First-principles data

ordered Ba0.5Sr0.5TiO3 (Pmm2), pressurized to 3 GPa by r²SCAN => electron effective mass m* 0.63 m_e
TaVSe5 (Pm) by GGA-PBE => atomic volume 27 Å³/atom
BN (P-6m2), under biaxial strain of +3% in the (0001) plane by rev-vdW-DF2 => atomic volume 9 Å³/atom; vs lab value: unstrained BN (F-43m): volume = 5.91 Å³/atom (diffraction)
WV3SeTe7 (Pm), +1% biaxial (001) strain at constant perpendicular cell length by r2SCAN+rVV10 => electronic DOS in a window of about ±0.4 eV centered on the Fermi energy 0.635 states/eV per atom, energy relative to the unstrained structure 2.330 meV per atom, direction-averaged in-plane stress σip (positive for tension) 1.483 GPa
GeNiSi (F-43m), +2% biaxial strain in the (001) plane, other dimensions held by GGA-PBEsol => electronic DOS in a window of about ±0.2 eV centered on the Fermi energy 0.346 states/eV per atom, mean Fermi velocity ⟨vF⟩ 7.542 10⁵ m/s, energy relative to the unstrained structure 9.797 meV per atom, direction-averaged in-plane stress σip (positive for tension) 5.493 GPa
Ti2TaCo6Al3 (Pmm2), under biaxial strain of +1.5% in the (001) plane by DFT-LDA => theoretical energy gap 0.0 eV
NbW (Cmmm) by r²SCAN => electronic DOS in a window of about ±0.2 eV centered on the Fermi energy 0.585 states/eV per atom
ordered MnCoSi0.75Ge0.25 (Pm) by GGA-PBE => net magnetization 1.2 μ_B/atom
hexagonal CdTe, under biaxial strain of -3% in the (0001) plane by Stillinger-Weber (force field) => atomic volume 33 Å³/atom; vs lab value: unstrained CdTe (F-43m): volume = 34.01 Å³/atom (diffraction)
ordered Hf0.25Ti0.75Si (Pmmm), +1% biaxial (010) strain at constant perpendicular cell length by GGA-PBEsol => mean NN distance 2.647 angstrom, minimum distance from Hf to its nearest neighbors 2.715 angstrom, longest Hf–X distance (X = first-shell neighbor) 2.900 angstrom
K2PbO3 (Cmcm) by GGA-PBEsol => atomic volume 19 Å³/atom; vs lab value: K2PbO3 (P63/mcm): volume = 15.87 Å³/atom (diffraction)
NbTi2S6 (P-3m1), at 3 GPa by LDA+SOC => electronic DOS in a window of about ±0.2 eV centered on the Fermi energy 0.379 states/eV per atom
ordered CdS0.4Se0.2Te0.4 (I-4m2) by PET-OMAD-S (machine-learned potential) => E_f -0.5 eV/atom
V2O5 (I4/mmm) by GGA-PBEsol => electronic DOS in a window of about ±0.2 eV centered on the Fermi energy 0.298 states/eV per atom
ScCu2InO4 (P-3m1) by LAK => theoretical smallest direct gap 1.643 eV
ZrTi3O8 (Cm), +2% biaxial strain in the (010) plane by GGA-PBEsol => hole eff. mass (directional harmonic avg.) 2.707 m_e, energy relative to the unstrained structure 7.690 meV per atom, direction-averaged in-plane stress σip (positive for tension) 4.931 GPa
GeSiO4 (Cmmm), -2.4% uniaxial strain along [001] by GGA-PBEsol => longest Ge–X distance (X = first-shell neighbor) 1.942 angstrom, mean lateral strain ε_lat 0.795 %
La3Si2N3O4 (Immm), +0.75% biaxial strain in the (001) plane by GGA-PBE => electron effective mass m* 0.49 m_e
ordered Ta0.5Nb0.5P (P-6) by PET-OMAD-S (machine-learned potential) (remark: without LO-TO splitting) => highest Γ-point phonon frequency 420 cm⁻¹
PtPb3Se2Te2 (Pm) by SevenNet-0 (machine-learned potential) (remark: without LO-TO splitting) => highest Γ-point phonon frequency 210 cm⁻¹
K5RbS6 (Amm2), under biaxial strain of -3% in the (100) plane by GGA-PBE (remark: without LO-TO splitting) => highest Γ-point phonon frequency 471 cm⁻¹
Cd2ZnS2Se (P3m1), under biaxial strain of +0.75% in the (0001) plane by GGA-PBEsol => cell parameter a 4.083 angstrom, unit cell dimension c 20.09 angstrom, ρ 4.960 g/cc, mean NN distance 2.477 angstrom, minimum distance from S to its nearest neighbors 2.437 angstrom, longest S–X distance (X = first-shell neighbor) 2.529 angstrom
TaMnCoAl (F-43m) by SevenNet-0 (machine-learned potential) => GH 54.81 GPa, isotropic Young's modulus in the Voigt–Reuss–Hill (VRH) scheme 150.4 GPa, elastic stiffness coefficient c11 241.3 GPa, elastic stiffness coefficient c12 173.1 GPa, elastic stiffness coefficient c44 75.35 GPa, Voigt-Reuss-Hill Poisson ratio ν_VRH 0.372
L10 PdZn (P4/mmm) by PET-OMAD-S (machine-learned potential) => GH 58.50 GPa, isotropic Young's modulus in the Voigt–Reuss–Hill (VRH) scheme 155.7 GPa, elastic stiffness coefficient c11 234.6 GPa, elastic stiffness coefficient c12 96.64 GPa, elastic stiffness coefficient c13 134.9 GPa, elastic stiffness coefficient c33 177.1 GPa